First-principles data

We ran PBEsol on the Nb-V-Fe compound NbVFe (Imma) ((010) in-plane biaxial strain of -2.4%) and found that its near-Fermi-level density of states (DOS, window half-width ≈ 0.2 eV) is 1.178 states/eV per atom, its energy relative to the unstrained structure is 20.55 meV atom⁻¹ and its mean biaxial stress (tension positive) is -10.61 GPa.
We ran BLYP on the Co-Fe-Ga compound Co2FeGa (P4/mmm) and found that its net spin moment is 1.2 Bohr magnetons per atom. In the lab, Co2FeGa (Fm-3m) shows a saturation moment per atom of 1.292 μB.
When BaSr2Ca2O5 (C2/m) is calculated with rigid-ion Morse (force field), the bulk modulus B is 82 GPa.
When chalcopyrite ZnSiP2 (I-42d) is calculated with vdW-DF2, the atomic volume is 21 A^3/atom.
When BaSr3Li3AgAs4 (Cm) is calculated with r2SCAN (remark: doubtful), the me* is 0.42 m_e.
When ScLa2Ga3 (P4/mmm) is calculated with r2SCAN, the lowest optical-branch frequency at the BZ center (negative for an imaginary mode) is 67.80 1/cm.
When the Ba-Pd-In-Sn compound BaPdInSn2 (I4mm) is calculated with PBEsol, the lowest optical-branch frequency at the BZ center (negative for an imaginary mode) is 52.37 1/cm, the phonon-induced electrical resistivity parallel to the basal plane at room temperature is 23.34 μΩ cm, the ρc (phonon-limited, 300 K) is 20.33 μΩ cm, the λe-ph is 0.304 and the electronic MFP λe (T = 300 K) is 11.75 nm.
When the cesium rubidium vanadium oxide CsRb2VO4 (I-42m) (at p = 2.5 GPa) is calculated with r2SCAN, the atomic volume is 20 A^3/atom.
We ran r2SCAN on the Nb-Ni compound NbNi4 (I4/m) and found that its density is 9.260 g/cm³, its mean NN distance is 2.497 Å, its a is 5.751 Å, its c-axis lattice parameter is 3.553 Å and its mean Nb-site bond distance (CN = 12) is 2.568 Å.
We ran r2SCAN on the magnesium cadmium zinc oxide Mg2CdZn3O6 (P3m1) ((10-10) in-plane biaxial strain of +1.6%) and found that its lowest optical-branch frequency at the BZ center (negative for an imaginary mode) is 57.62 1/cm, its one-third of the trace of the high-frequency dielectric tensor is 4.307 and its zero-frequency electronic refractive index (directional average) is 2.075.
When Na3AlAsP (C2/m) is calculated with LDA, the formation energy from the elements is -0.5 eV/atom.
When the barium hafnium vanadium oxide BaHfV2O8 (P-3m1) is calculated with PBEsol, the C33 is 99.39 GPa, the C44 is 25.35 GPa, the ν_VRH is 0.323, the polycrystalline P-wave velocity is 4.834 km s⁻¹, the aggregate shear-wave velocity VS is 2.474 km s⁻¹ and the ΘD (elastic) is 325.4 K.
We ran r2SCAN on diamond cubic Si (Fd-3m) and found that its orientation-averaged phonon thermal conductivity at room temperature is 162.3 W/mK and its mean κ_lat of the monoisotopic crystal at room temperature is 172.4 W/mK. Experiment gives Si (Fd-3m) a thermal conductivity of 156 W/(m K) (300 K, handbook value).
When the strontium gallium aluminum telluride SrGaAlTe4 (P4/nbm) (constrained to the BaGaAlTe4 lattice) is calculated with PBEsol, the theoretical Eg is 0.8 eV.
When BaSrAgBi (F-43m) is calculated with AM05, the lowest optical-branch frequency at the BZ center (negative for an imaginary mode) is 52.11 1/cm.
When the potassium cobalt telluride KCoTe2 (R3m) is calculated with PET-OMat-S (machine-learned potential), the atomic volume is 27 A^3/atom.
We ran OFR2 on the Pt-Au compound PtAu2 (P-3m1) and found that its atomic volume is 16 A^3/atom.
When germanium disulfide (I-42d) (at p = 2 GPa) is calculated with r2SCAN, the atomic volume is 22 A^3/atom. When GeS2 (I-42d) at ambient pressure is measured, the volume is 22.88 Å³/atom (diffraction).
We ran PBEsol on Ba2Sr2SbBr5 (Immm) and found that its one-third of the trace of the high-frequency dielectric tensor is 4.429 and its zero-frequency electronic refractive index (directional average) is 2.105.
When Li3MoO3F3 (R3) ((0001) in-plane biaxial strain of +2%) is calculated with PBEsol+DMFT, the long-time d-shell moment in the paramagnet (maximum over sites) is 0.046 Bohr magnetons and the max. instantaneous d moment is 1.538 Bohr magnetons.
We ran r2SCAN+SOC on the Ta-Pd-Al compound TaPd6Al (P4/mmm) and found that its atomic volume is 15 A^3/atom.
We ran PBEsol on Mg2ZnPb3Se3Te3 (P31m) and found that its bulk modulus B is 39 GPa.
We ran WC on the silver lutetium gallium selenide Ag2LuGaSe4 (I-4) and found that its atomic volume is 26 A^3/atom.
When the V-Sn compound V2Sn (I4/mmm) ((100) in-plane biaxial strain of +1%) is calculated with GAM (remark: without LO-TO splitting), the highest optical phonon frequency at Γ is 300 1/cm.